Ru3Rh [P-6m2, No. 187], -0.5% equibiaxial strain in (0001); DFT (PBE); unit cell dimension a 2.709 angstrom; c-axis lattice parameter 8.655 angstrom; theoretical density 12.26 g cm⁻³; mean nearest-neighbour distance 2.651 angstrom; smallest first-neighbour distance of rhodium 2.708 angstrom; longest Rh–neighbour distance in the first coordination sphere 2.709 angstrom
NbP [I41md], +1.5% biaxial strain in the (001) plane; DFT (PBEsol); unit cell dimension a 3.369 angstrom; c-axis lattice parameter 11.13 angstrom; theoretical density 6.514 g cm⁻³; mean nearest-neighbour distance 2.526 angstrom; smallest first-neighbour distance of phosphorus 2.526 angstrom; longest P–neighbour distance in the first coordination sphere 2.547 angstrom; vs measured: unstrained NbP (NbP type, room-temperature phase, I41md): a = 3.325, c = 11.38 Å; unstrained NbP (tetragonal, I41md): density 6.5 g/cm³ (298 K)
InGaPSb [R3m, No. 160], +1.5% uniaxial strain parallel to [11-20]; DFT (PBEsol); unit cell dimension a 4.206 angstrom; c-axis lattice parameter 21.08 angstrom; theoretical density 5.147 g cm⁻³; mean nearest-neighbour distance 2.547 angstrom; smallest first-neighbour distance of gallium 2.503 angstrom; longest Ga–neighbour distance in the first coordination sphere 2.648 angstrom
TaMo2CuAl7 [Cm]; DFT (PBEsol); unit cell dimension a 9.324 angstrom; lattice parameter b 3.700 angstrom; c-axis lattice parameter 9.721 angstrom; theoretical density 6.339 g cm⁻³; mean nearest-neighbour distance 2.619 angstrom; conventional unit-cell parameter β 102.3 deg
gamma-tellurium dioxide; DFT (PBE); unit cell dimension a 4.476 angstrom; lattice parameter b 5.111 angstrom; c-axis lattice parameter 8.820 angstrom; theoretical density 5.253 g cm⁻³; mean nearest-neighbour distance 1.899 angstrom; smallest first-neighbour distance of tellurium 1.881 angstrom; vs measured: a = 4.343 Å (single crystal, 296 K, single-crystal X-ray diffraction, on the paper's own axes); TeO2 (α (paratellurite), P41212): density 6 g/cm³ (single crystal)
VTaO4 [Cmmm, No. 65], -1.2% uniaxial strain parallel to [001]; DFT (PBE); unit cell dimension a 6.639 angstrom; lattice parameter b 6.770 angstrom; c-axis lattice parameter 2.999 angstrom; theoretical density 7.290 g cm⁻³; mean nearest-neighbour distance 2.001 angstrom; smallest first-neighbour distance of vanadium 1.998 angstrom
fluorite-type barium fluoride; DFT (PBE) (remark: doubtful); unit cell dimension a 6.283 angstrom; vs measured: a = 6.2 Å (cubic, 300 K)
MoMn2P12 [C2/c]; DFT (PBE); unit cell dimension a 15.99 angstrom; lattice parameter b 5.734 angstrom; c-axis lattice parameter 10.58 angstrom; conventional unit-cell parameter β 115.9 deg
Pt8Bi2Te [P4/mmm], at 3 GPa; DFT (PBEsol); unit cell dimension a 3.953 angstrom; c-axis lattice parameter 12.52 angstrom; theoretical density 17.88 g cm⁻³; mean nearest-neighbour distance 2.765 angstrom; smallest first-neighbour distance of tellurium 2.720 angstrom; longest Te–neighbour distance in the first coordination sphere 2.720 angstrom
WPF [P-6m2, No. 187]; rev-vdW-DF2; unit cell dimension a 2.829 angstrom; c-axis lattice parameter 12.96 angstrom; theoretical density 8.643 g cm⁻³; mean nearest-neighbour distance 2.417 angstrom
Ti3Nb2C2N3 [R3m, No. 160]; DFT (PBE); unit cell dimension a 3.070 angstrom; c-axis lattice parameter 37.88 angstrom; theoretical density 6.371 g cm⁻³; mean nearest-neighbour distance 2.166 angstrom; smallest first-neighbour distance of carbon 2.145 angstrom; longest C–neighbour distance in the first coordination sphere 2.188 angstrom
Ruddlesden–Popper Sr3V2O7 [I4/mmm, No. 139]; DFT (PBEsol); unit cell dimension a 3.795 angstrom; c-axis lattice parameter 20.19 angstrom; theoretical density 5.444 g cm⁻³; mean nearest-neighbour distance 2.073 angstrom; vs measured: a = 3.839, c = 20.262 Å (single crystal, single-crystal diffraction)
AlInGa6Sb6As2 [Imm2, No. 44]; DFT (r2SCAN); unit cell dimension a 8.605 angstrom; lattice parameter b 8.609 angstrom; c-axis lattice parameter 12.18 angstrom; theoretical density 5.300 g cm⁻³; mean nearest-neighbour distance 2.594 angstrom; smallest first-neighbour distance of antimony 2.621 angstrom
Ti3VC2N2 [Cm], -3.6% biaxial strain in the (001) plane; DFT (PBEsol); unit cell dimension a 9.545 angstrom; lattice parameter b 2.865 angstrom; c-axis lattice parameter 5.259 angstrom; theoretical density 5.781 g cm⁻³; mean nearest-neighbour distance 2.034 angstrom; smallest first-neighbour distance of vanadium 2.009 angstrom
TiZr2Ta5Si4 [Cmm2, No. 35], -3% uniaxial strain parallel to [010]; DFT (r2SCAN); unit cell dimension a 5.153 angstrom; lattice parameter b 8.685 angstrom; c-axis lattice parameter 8.806 angstrom; theoretical density 10.51 g cm⁻³; mean nearest-neighbour distance 2.626 angstrom; smallest first-neighbour distance of silicon 2.576 angstrom
TiSn3S4Se4 [C2/m, No. 12]; DFT (r2SCAN); unit cell dimension a 12.73 angstrom; lattice parameter b 7.476 angstrom; c-axis lattice parameter 7.511 angstrom; theoretical density 4.785 g cm⁻³; mean nearest-neighbour distance 2.559 angstrom; conventional unit-cell parameter β 124.6 deg